DFT results

Cd3S2Se in Cmc21, #36 by PBEsol → mean atomic volume 25.8 Å^3/atom
InGa3AlSb5 in R3m, -1% biaxial strain in the (0001) plane by PBEsol → mean atomic volume 29.4 Å^3/atom
CoPt4Ni in P4/mmm by r2SCAN → isotropic aggregate VS 2.378 km s⁻¹, Debye temperature derived from elastic moduli 329.4 K
beta-Si3N4 in P63/m, #176, +1.12% shear strain between [0001] and [1-100] by PBEsol → lowest optical phonon frequency at Γ (imaginary shown as negative) 173.9 cm^-1, ε∞ (isotropic average) 4.318, directionally averaged long-wavelength refractive index 2.078 [experiment: unstrained Si3N4 (P63/m): electronic permittivity 4; unstrained Si3N4 (β, P63/m): refractive index 2.05 (at 589 nm, least principal value)]
Sc3Rh3Ge2Si in P-62m, #189 by WC → DOS within ~0.2 eV of EF 0.392 states/eV per atom
Li2ClBr in I-42d, #122 by vdW-DF-cx → formation energy per atom -1.91 eV per atom
Rb2CrF4 in I4/mmm, #139 by PBEsol → total magnetic moment per atom 0.57 μB per atom
HfTa2N in P4/nmm, #129 by PBEsol → DOS within ~0.2 eV of EF 0.641 states/eV per atom, isotropic shear modulus μ (Hill approximation) 81.70 GPa, Young's modulus E in the Hill approximation 218.9 GPa, C11 295.0 GPa, C12 197.9 GPa, C13 177.0 GPa
Sr3Ca3CoCu2Al3 in Cm, #8, at 1 GPa by PBEsol (remark: without LO-TO splitting) → highest-frequency Γ mode without LO–TO splitting 313 cm^-1
Ga2AlB3N2P4 in Cm, #8 by r2SCAN → lowest optical phonon frequency at Γ (imaginary shown as negative) 99.80 cm^-1
BaSrCu2 in P4/mmm, #123 by rSCAN → calculated bandgap 0.00 eV
GeTiS2Se2 in P3m1, #156 by r2SCAN → DOS within ~0.4 eV of EF 0.189 states/eV per atom
TaAuPtPd in I-4m2, #119 by SevenNet-0 (machine-learned potential) → mean atomic volume 16.2 Å^3/atom
K2Li2ZrSe4 in C2/m, #12 by HSE06 → calculated bandgap 1.74 eV
NaMoCl6 in R-3, +3% uniaxial strain along [0001], other dimensions held by PBEsol+DMFT → largest persistent d-electron local moment in the paramagnet 0.925 Bohr magnetons, largest instantaneous d-shell magnetic moment 1.816 Bohr magnetons, quasiparticle mass renormalisation 1.809
SrThF6 in Fm-3m by HSE06 → formation energy per atom -4.19 eV per atom
InAl3Sb3As in R3m, #160 by r2SCAN → formation energy per atom -0.29 eV per atom
CdTe, +1.6% uniaxial strain along [110], other dimensions held by PBEsol+D3 → lowest optical phonon frequency at Γ (imaginary shown as negative) 155.5 cm^-1
Ca2BiNbO6 in C2/m by HLE17 → calculated minimum vertical band gap 2.488 eV
Lu4S4TeSe in C2/m, #12 by HISS+SOC (remark: doubtful) → direction-averaged hole mass mh (harmonic mean) 0.708 m_e
Nb4Rh4SbP3 in P-43m, #215 by MACE-MPA-0 (machine-learned potential) → lowest optical phonon frequency at Γ (imaginary shown as negative) -36.47 cm^-1
CsZnAs in C2/m, #12 by HSE06 → calculated bandgap 1.70 eV
PtSe2 in R-3m, #166, at 0.5 GPa by HSE06+D3(BJ) → mean atomic volume 20.9 Å^3/atom [experiment: PtSe2 (P-3m1) at ambient pressure: volume 20.18 Å³/atom (diffraction)]
Cd3Hg2S4Te in Imm2, #44, -3% biaxial strain in the (100) plane by PET-MAD-S 1.6 (machine-learned potential) (remark: without LO-TO splitting) → highest-frequency Γ mode without LO–TO splitting 284 cm^-1